## Ti4CoCu8Al3 (P4/mmm, #123)
r2SCAN meta-GGA results
remark: doubtful
atomic volume: 13.4 A^3/atom

## C6H16ClN (P31c, #159), at 1.5 GPa
r2SCAN+D3(BJ) results
atomic volume: 7.6 A^3/atom
experimental value: C6H16ClN (P31c) at ambient pressure: volume 8.60 Å³/atom (120 K, diffraction)

## NbRu2Li (Fm-3m), on the lattice of NbRu2Zn
r2SCAN meta-GGA results
single-crystal elastic constant C44: 55.18 GPa
ν_VRH: 0.342
longitudinal sound speed in the polycrystalline material: 5.349 km s⁻¹
shear sound speed (polycrystalline): 2.623 km s⁻¹
θD^el: 359.3 K

## Co2NiAl3 (P4/mmm, #123)
r2SCAN meta-GGA results
electronic density of states near the Fermi level (within about 0.2 eV): 0.563 states/eV per atom

## Rh4Zn3Sb (I4/mmm)
MS-B86bl results
electronic density of states near the Fermi level (within about 0.2 eV): 0.213 states/eV per atom

## Si2SO3 (C2), C2 order with 38% unlike pairs
HSE06 hybrid DFT results
theoretical energy gap: 5.98 eV

## L12 Ni3Sn (Pm-3m), -1.2% uniaxial strain along [001]
GGA-PBEsol results
average Fermi velocity: 1.522 10⁵ m/s
elastic strain energy: 0.987 meV per atom
longitudinal stress in uniaxial tension (+) or compression (−): -2.062 GPa

## CuBiSeTe (R-3m, #166)
HSE06+D3(BJ) results
theoretical minimum direct energy gap: 0.938 eV